Simulation summary

Ag2Bi2TeSCl4 (Amm2) was studied in PBEsol0, where its theoretical band gap equals 2.89 eV.

Within HSE06@PBE, the (100) surface of In3P2As (I-4m2) (4.2 Å film) is found to have a theoretical band gap of 2.29 eV.

Within r2SCANh, AlGaIn2O6 (R3) is found to have a theoretical band gap of 3.75 eV.

Experimentally, MoSSe (Janus 1H monolayer, P3m1) has an optical gap of 1.75 eV (monolayer, 77 K, photoluminescence). Within HSE06@PBE, a sheet of MoSSe (P63mc, no. 186) (3-layer-thick film) is found to have a theoretical band gap of 0.76 eV.